La$_{12}$Ni$_6$Ga (Im$\bar{3}$), (110) surface, without spin polarization by r2SCAN meta-GGA => surface energy γ 0.8 J/m2
ErNbSi (I4/mmm), double counting: fixed, bands: r2scan, kelvin: 600 by r²SCAN+DMFT at 600 K with a fixed double counting, paramagnetic (remark: 4f levels left out; 4f moments left out) => E$_g$ (DMFT, paramagnetic) 0.0 eV, DMFT mass renormalization 1.03, electronic specific heat coefficient γ per formula unit from dynamical mean-field theory 9.1 mJ/(mol K²), maximum persistent local moment μ$_{loc}$ (one Cartesian component, paramagnetic DMFT) 0.13 Bohr magnetons, largest instantaneous local magnetic moment along one axis from DMFT 1.71 Bohr magnetons
rhombohedral Ni$_3$C by r2SCAN meta-GGA => net magnetic moment μ 0.0 μB per atom
BeCdGe$_2$P$_4$ (I$\bar{4}$) by HSE06 hybrid DFT => computed smallest direct band-gap energy E$_g$,dir 2.01 eV, computed band gap in the presence of spin-orbit coupling 1.68 eV
Ag$_3$BiTe$_3$ (R$\bar{3}$) by r²SCAN+rVV10 => mean atomic volume 28 Å^3/atom
GaTi$_3$N$_2$ (P6$_3$/mmc) by the RPA on formation and cohesion (on r²SCAN's orbitals) => E$_{coh}$ (RPA) 5.74 eV per atom
LaPdCuSi2 (I-4m2), pH: 7 by a Pourbaix diagram (r²SCAN, with tabulated energies of ions and oxides) => Pourbaix decomposition energy at pH 7 and 1.23 V 5.28 eV per atom, dissolved plus gaseous atom fraction on an O- and H-free basis (pH = 7, E = 1.23 V) 60 %, PBR based on oxygen-containing solid products (pH 7, 1.23 V) 0.5
Ti$_3$Si$_2$ (P4/mbm) by r2SCAN meta-GGA => H$_2$ mass uptake (step 1) 0.34 %
K2P2S6 (Immm) by r2SCAN meta-GGA => E$_{form}$ -0.8 eV per atom
La2NiCu3 (Pmm2) by r2SCAN meta-GGA => shear modulus 12 GPa, tensile modulus 35 GPa
HfTa2N (P4/nmm) by r2SCAN meta-GGA => shear modulus 84 GPa, tensile modulus 225 GPa
K$_3$SiTe$_3$ (C2/m) by r2SCAN meta-GGA => shear modulus 10 GPa, tensile modulus 24 GPa
Sc$_4$Pt$_7$Ga$_6$ (Im$\bar{3}$m), (211) surface by r2SCAN meta-GGA => surface energy γ 1.7 J/m2
YAP (YAlO$_3$) by the Bethe-Salpeter equation (on r²SCAN's bands) => BSE-calculated electron–hole binding energy of the lowest-lying spin-singlet exciton 0.698 eV, splitting between the lowest singlet and the lowest bright exciton 75 meV, splitting between the lowest singlet and the first non-dark singlet 75 meV, total oscillator strength density of the lowest-lying bright exciton 0.39 per nm³, polarization-maximized oscillator strength of the lowest bright excitonic transition 1.2 per nm³, exciton singlet–triplet splitting 75.1 meV
Co$_5$Al$_6$ (P$\bar{3}$m1) by r2SCAN meta-GGA => net magnetic moment μ 0.0 μB per atom
Sr$_3$GeBr$_2$ (C2/m) by r2SCAN meta-GGA => B$_0$ 24 GPa
Y$_2$CoC (Cmcm) by r2SCAN meta-GGA => mean atomic volume 19 Å^3/atom
Sr$_2$MgTeO$_6$ (C2/m), (110) surface by r2SCAN meta-GGA (remark: may be polar) => surface energy γ 2.1 J/m2
Ca$_2$ScTaO$_6$ (P2$_1$/c) by HSE06 hybrid DFT => computed E$_g$ 5.5 eV
LiCaAlN$_2$ (P2$_1$/c) by AFQMC on cohesion (against r²SCAN) => AFQMC correction to E$_{coh}$ -0.03 eV per atom
Fe$_3$Pt$_4$Al (Pmmm) by r2SCAN meta-GGA => site magnetic moment (max.) 3.29 Bohr magnetons, saturation magnetization 1.11 T, abs((N_↑ − N_↓)/(N_↑ + N_↓)) at E$_F$ 57 %, ferromagnetic stabilization energy relative to the lowest competing magnetic order 20.9 meV per magnetic atom
B-phase VO$_2$, element: V by PBEsol+U+V => average linear-response Hubbard U 6.77 eV, average intersite interaction V with the ligands from linear-response theory 1.40 eV, d-projected weight at the valence-band maximum (VBM) within PBEsol+U+V 43 %
rock-salt NbC (Fm-3m) by r2SCAN meta-GGA => shear modulus 215 GPa, tensile modulus 524 GPa; vs experimental value: shear modulus = 188 GPa (B1, 300 K), Young's modulus = 455 GPa (nanoindentation)
V3Si2O8 (Cmce), (001) surface by r2SCAN meta-GGA => surface energy γ 2.0 J/m2